First-principles data

At the WC level, CrMn$_{2}$Te$_{3}$ in C2/m, No. 12 (remark: doubtful: it includes the strain energy of another functional's geometry) shows an E$_{form}$ of 0.13 eV per atom.
At the PBEsol level, HfGeO$_{4}$ in Cmmm, No. 65 shows an a-axis lattice constant of 6.499 Å, a unit-cell parameter b of 6.627 Å, a length of lattice vector c of 3.043 Å, a crystallographic density D$_{x}$ of 7.984 g/cm3, a ⟨d$_{NN}$⟩ of 1.937 Å and a distance from germanium to the closest atom in its first coordination shell of 1.891 Å.
According to SevenNet-0 (machine-learned potential), Cu$_{2}$MgSiO$_{4}$ in P-3m1, No. 164 (pressurized to 9 GPa) has a volume per atom of 10.2 Å³ per atom.
At the GLLB-SC level, Sn3GeSi2N8 in Pm shows a conduction-band effective mass of 0.25 m₀.
According to r²SCAN, TaNbO5 in Pmn21 (+3% uniaxial strain along [001]) has a uniaxial tensile stress (negative in compression) of 6.579 GPa.
According to SevenNet-l3i5 (machine-learned potential), ordered K$_{0.5}$Li$_{0.5}$TaO$_{3}$ in R3, No. 146 (remark: without LO-TO splitting) has a highest phonon wavenumber at q = 0 (without LO–TO splitting) of 921 cm-1.
At the PBE level, Cd$_{3}$BeZnSeTe$_{4}$ in C222, No. 21 shows a hole eff. mass (directional harmonic avg.) of 0.203 m₀.
According to PBE, Hf$_{2}$NbVO$_{8}$ in Cmm2, No. 35 (remark: doubtful: the average over energy may be far from the value at the Fermi level itself, and can even change the other way) has a density of states within about 0.4 eV of the Fermi energy of 0.305 states/eV per atom and a spin polarization ratio near the Fermi energy of 96.52 %.
At the SevenNet-0 (machine-learned potential) level, SiO2 in P41212 (at 4 GPa) shows a volume per atom of 12.7 Å³ per atom. When SiO2 (P41212) at ambient pressure is measured, the volume is 14.11 Å³/atom (10 K, diffraction).
According to PET-OMat-S (machine-learned potential), MoAu$_{7}$ in Fm-3m, No. 225 has an E$_{form}$ of 0.22 eV per atom.
According to WC, hexagonal InN (remark: without LO-TO splitting) has a highest phonon wavenumber at q = 0 (without LO–TO splitting) of 559 cm-1. Measurements on InN (F-43m) find a highest zone-centre phonon of 457 cm⁻¹ (film, Raman scattering).
At the PET-MAD-S 1.6 (machine-learned potential) level, InLiO in P4/mmm, No. 123 (-1.6% equibiaxial strain in (110)) shows a volume per atom of 13.2 Å³ per atom.